Simulation summary

Within DFT (PBE), Cu2InGaO4 in P-3m1 (+1% uniaxial strain along [0001]) is found to have a calculated min. direct gap of 1.038 eV.
ZrS3 in P2_1/m, No. 11 (+2% (001) biaxial strain) was studied in GFN1-xTB (tight binding) (remark: doubtful: it relaxed to a cell whose proportions differ from the given one's by over 8%), where its strain energy equals 5.014 meV atom⁻¹ and its average in-plane stress (tensile positive) equals 2.036 GPa.
cubic Ba2BiTaO6 in Fm-3m (+2% uniaxial strain along [001]) was studied in PET-OMat-S (machine-learned potential), where its strain energy equals 4.107 meV atom⁻¹ and its σ_uniaxial (tensile > 0) equals 3.888 GPa.
Within DFT (PBEsol), rhombohedral GeTe (-1.5% (0001) biaxial strain) is found to have a frequency of the lowest Γ-point optical mode (negative values denote imaginary frequencies) of 94.21 cm⁻¹.
Ni3Fe in R-3m, No. 166 (-0.5% (11-20) biaxial strain) was studied in PET-OMat-S (machine-learned potential), where its strain energy equals 0.589 meV atom⁻¹ and its average in-plane stress (tensile positive) equals -1.750 GPa.
alpha-MoTe2 was studied in DFT (LDA), where its volume equals 24 Å^3/atom. Measurements on it find a volume of 24.96 Å³/atom (diffraction).
LuBiTi2O6 in P4/mmm, No. 123 (pressure: 2 GPa) was studied in DFT (r2SCAN), where its density of states N(E) averaged over approximately EF ± 0.2 eV equals 0.609 states/eV per atom.
SnPtS2Se2 in Pm was studied in LAK (remark: doubtful: it includes the strain energy of another functional's geometry), where its enthalpy of formation equals -0.4 eV atom⁻¹.
Within DFT (PBE), HfSnGeSi3N8 in Pm, No. 6 (pressure: 3 GPa) is found to have an electron effective mass of 0.40 mₑ.
In4PAs3 in R3m, No. 160 was studied in DFT (PBEsol), where its density equals 5.391 g/cc, its nearest-neighbor distance averaged over all atoms equals 2.602 Å, its unit-cell parameter a equals 4.272 Å, its c lattice constant equals 41.81 Å and its average nearest-neighbor distance at the 4-coordinate In site equals 2.615 Å.
PbSrZr2O6 in Pmm2, No. 25 was studied in MACE-MPA-0+D3(BJ) (machine-learned potential), where its arithmetic mean of the Voigt and Reuss shear moduli equals 56.30 GPa, its VRH-averaged elastic modulus E equals 148.6 GPa, its Voigt-Reuss-Hill Poisson ratio ν_VRH equals 0.320, its longitudinal sound speed in the polycrystalline material equals 5.746 km s⁻¹, its transverse wave speed cT in a polycrystalline solid equals 2.956 km s⁻¹ and its elastic-constant Debye temperature TD equals 401.6 K.
Within DFT (PBE), NbGe3 in Pm-3n, No. 223 is found to have a calculated energy gap of 0.0 eV.
Ga3SbTe6 in R3m, No. 160 was studied in r²SCAN+D3(BJ), where its enthalpy of formation equals -0.2 eV atom⁻¹.
Within DFT (PBEsol), AlIn3AsSb3 in R3m, No. 160 is found to have a C44 of 18.17 GPa, a Voigt-Reuss-Hill Poisson ratio ν_VRH of 0.294, a Vickers hardness (empirical model) of 3.379 GPa, a longitudinal sound speed in the polycrystalline material of 3.784 km s⁻¹, a transverse wave speed cT in a polycrystalline solid of 2.044 km s⁻¹ and an elastic-constant Debye temperature TD of 215.2 K.
Within DFT (LDA), L10 PtFe is found to have a net spin moment of 1.6 μB/atom. Measurements on it find a net moment of 1.7 μB/atom.
Within LDA+U, CuSe2NbO7 in Cmcm (remark: doubtful) is found to have an electron effective mass of 0.73 mₑ.
Within DFT (r2SCAN), Si2GeSn in P-4m2 (-1% biaxial strain in the (110) plane) is found to have a strain energy of 2.173 meV atom⁻¹ and an average in-plane stress (tensile positive) of -1.399 GPa.
Within DFT (LDA), HfTiOs2As2 in Amm2 (-1% biaxial strain in the (100) plane) is found to have a unit-cell parameter a of 7.744 Å, a lattice parameter b of 11.05 Å, a c lattice constant of 6.365 Å, a density of 13.84 g/cc, a nearest-neighbor distance averaged over all atoms of 2.521 Å and a smallest first-neighbour distance of arsenic of 2.441 Å.
Within DFT (r2SCAN), NbSe2F in P212121 is found to have a calculated energy gap of 0.7 eV.
Within optB88-vdW, ScSbSTe2 in R3m, No. 160 is found to have a volume of 29 Å^3/atom.
Within rVV10, As3Ga3N4Sb2 in P3m1 (at 2 GPa) is found to have a density of states N(E) averaged over approximately EF ± 0.4 eV of 0.359 states/eV per atom.
PdPt2Ni2 in Imm2, No. 44 was studied in EAM (force field), where its frequency of the lowest Γ-point optical mode (negative values denote imaginary frequencies) equals 66.84 cm⁻¹.
Within revTPSS, Sn3GeO8 in Pmm2, No. 25 is found to have a calculated energy gap of 1.0 eV.
Within r²SCAN+rVV10, LiTaO3 in P4/mbm, No. 127 is found to have a calculated min. direct gap of 3.207 eV. Measurements on LiTaO3 (R3c) find a smallest direct gap of 4.9 eV (298 K).
TiCu in P-6m2, No. 187 was studied in DFT (PBEsol) (remark: without LO-TO splitting), where its maximum zone-center phonon frequency (no LO-TO splitting) equals 251 cm⁻¹.
Within HSEsol, NaCoF4 in Cmmm (-1.5% biaxial strain in the (001) plane) is found to have a calculated energy gap of 4.0 eV.
Within DFT (PBE), MnPdTe2 in P-3m1, No. 164 (uniaxial [0001] strain of -0.5%) is found to have a net spin moment of 0.9 μB/atom.
Within DFT (PBEsol), Co3Ni4Ge4 in P3m1, No. 156 (-0.5% (11-20) biaxial strain) is found to have a density of states N(E) averaged over approximately EF ± 0.4 eV of 0.832 states/eV per atom, a strain energy of 0.524 meV atom⁻¹ and an average in-plane stress (tensile positive) of -1.426 GPa.
ThTi2O6 in C2/c, No. 15 (uniaxial [010] strain of +1%) was studied in DFT (PBEsol), where its volume equals 12 Å^3/atom. In experiments on unstrained ThTi2O6 (C2/c), the volume is 12.11 Å³/atom (diffraction).
Zr2WMoN4 in Cm, No. 8 (+0.5% (001) biaxial strain) was studied in PET-OMAD-S (machine-learned potential), where its strain energy equals 0.981 meV atom⁻¹ and its average in-plane stress (tensile positive) equals 2.832 GPa.
Ag2PbGeSe4 in I-4, No. 82 (uniaxial [110] strain of +2%) was studied in DFT (PBE), where its volume equals 30 Å^3/atom.
Within rev-vdW-DF2, WHfSTe3 in P3m1, No. 156 is found to have a density of states N(E) averaged over approximately EF ± 0.2 eV of 0.353 states/eV per atom.